PBEsol predicts that cubic intermetallic PdFe (Pm-3m) (remark: not the ground state; without LO-TO splitting) has a highest-frequency Γ mode without LO–TO splitting of 185 cm^-1.
MACE-MPA-0+D3(BJ) (machine-learned potential) predicts that CdHgTe2 (P3m1) (at 4 GPa) has a mean atomic volume of 32 A^3/atom.
r2SCAN+rVV10 predicts that tetragonal zinc copper sulfide (ZnCu3S4) (P4mm) has a DOS near EF (about ±0.2 eV) of 0.347 states/eV per atom.
PET-OMAD-S (machine-learned potential) gives cubic double perovskite BYNO (+2% biaxial strain in the (111) plane) a mean atomic volume of 15 A^3/atom. In experiments on unstrained Ba2YNbO6 (Fm-3m), the volume is 14.99 Å³/atom (diffraction).